Simulation summary

VAu4 in I4/m by LDA -> magnetic moment per atom 0.3 μB/atom; vs experiment: saturation moment per atom 0.2013 μB (pulsed-field magnetization)
LaRu2Cd2B in P4/mmm by PET-MAD-S 1.6 (machine-learned potential) -> c44 47.04 GPa, Voigt-Reuss-Hill Poisson ratio ν_VRH 0.312, longitudinal acoustic velocity (polycrystalline average) 4.793 km/s, vt (polycrystal) 2.508 km/s, Debye characteristic temperature from elastic data 317.6 K
iron(II) chromate, freestanding sheet, -1.5% in-plane uniaxial strain perpendicular to the shortest lattice vector by GGA-PBEsol -> vacuum work function 7.0 eV
ordered In₀.₇₅Ga₀.₂₅As in Amm2, no. 38 by GGA-PBEsol -> average volume per atom 27 Å³/atom
vanadium ditelluride, freestanding sheet by GGA-PBE -> largest atomic spin magnetic moment 0.908 Bohr magnetons
potassium hexabromoselenate in Fm-3m, no. 225, pressure: 1 GPa by HSE06@PBE (remark: doubtful: the k-points may have missed a band edge, or a crossing of bands) -> calculated Eg 2.4 eV
ordered MoSe₁.₅Te₀.₅ in P3m1, no. 156, -0.5% strain applied along the [11-20] axis by PBE+D3(BJ) -> length of lattice vector a 3.330 angstrom, c 12.97 angstrom, density 7.439 g/cm3, mean nearest-neighbour distance 2.560 angstrom, shortest Se–neighbor distance in the first coordination shell 2.525 angstrom, d_max from Se to its first coordination shell 2.541 angstrom
PdNi in R-3m, no. 166, -1.5% strain applied along the [11-20] axis by WC -> magnetic moment per atom 0.5 μB/atom